DFT results

| Crystal | Symmetry | System | Theory | Result | experimental value |
|---|---|---|---|---|---|
| TiSe<sub>2</sub> | R-3m | - | rev-vdW-DF2 | density of states within about 0.2 eV of the Fermi level 0.317 states/eV per atom; mean Fermi velocity 3.696 10⁵ m/s | - |
| CsCl-type PdIn | - | - | GGA-PBEsol | density of states within about 0.2 eV of the Fermi level 0.343 states/eV per atom; mean Fermi velocity 10.10 10⁵ m/s | - |
| ZrTe<sub>2</sub> | P6<sub>3</sub>mc | - | r²SCAN+rVV10 | density of states within about 0.2 eV of the Fermi level 0.256 states/eV per atom | - |
| fct CoPt | - | biaxial ε<sub>∥</sub> = -1.5%, (001) plane | WC | density of states within about 0.2 eV of the Fermi level 1.013 states/eV per atom; mean Fermi velocity 4.084 10⁵ m/s; spin polarisation near the Fermi level -59.86 %; largest spin moment on one atom 1.791 μB | CoPt (P4/mmm): ordered moment = 1.7 μB (for Co, on a powder) |
| Hf2Ni4ZnAl | P-3m1 | - | GGA-PBEsol | density of states within about 0.2 eV of the Fermi level 0.655 states/eV per atom; shear modulus (Hill average) 64.04 GPa; Young's modulus (Hill average) 170.6 GPa; elastic constant C11 257.6 GPa; elastic constant C12 135.3 GPa; elastic constant C13 117.5 GPa | - |
| palladosilicide (Pd<sub>2</sub>Si) | - | biaxial ε<sub>∥</sub> = -2%, (10-10) plane | rev-vdW-DF2 | density of states within about 0.2 eV of the Fermi level 0.206 states/eV per atom | - |
| Mn<sub>2</sub>Fe<sub>3</sub>In<sub>4</sub> | P-3m1 | at 12 gigapascals | vdW-DF-cx | density of states within about 0.2 eV of the Fermi level 0.628 states/eV per atom; spin polarisation near the Fermi level -22.45 %; largest spin moment on one atom 2.949 μB | - |
| MnCu<sub>4</sub>Hg<sub>5</sub> | P4/mmm | - | GGA-PBEsol | density of states within about 0.2 eV of the Fermi level 0.371 states/eV per atom; spin polarisation near the Fermi level -23.11 %; largest spin moment on one atom 3.692 μB | - |
| LaMnTiSi<sub>2</sub> | I-4m2 | - | GGA-PBEsol | density of states within about 0.2 eV of the Fermi level 0.587 states/eV per atom; spin polarisation near the Fermi level -52.84 %; largest spin moment on one atom 2.068 μB; magnetocrystalline anisotropy (positive for an easy axis) 0.018 meV/atom; magnetocrystalline anisotropy per volume (positive for an easy axis) 0.161 MJ/m³; orbital moment of the most magnetic element 0.025 μB | - |
| CaYSe2 | R-3m | +4.5% biaxial strain in the (0001) plane | LAK | density of states within about 0.2 eV of the Fermi level 0.461 states/eV per atom; mean Fermi velocity 5.276 10⁵ m/s; energy relative to the unstrained cell 33.96 meV/atom; mean in-plane stress, positive in tension 4.342 GPa | - |
| Mg5Zr3 | I4/mmm | - | SOGGA11 | density of states within about 0.2 eV of the Fermi level 1.088 states/eV per atom | - |
| Lu<sub>3</sub>Sc<sub>3</sub>Al<sub>2</sub>N | Fmm2 | - | HISS | density of states within about 0.2 eV of the Fermi level 0.713 states/eV per atom | - |